Computed values

cubic AgY intermetallic (Pm3̄m, cubic) by PET-MAD-S 1.6 (machine-learned potential) => V/N 24.0 Å3/atom; vs measured: volume = 23.52 Å³/atom (diffraction)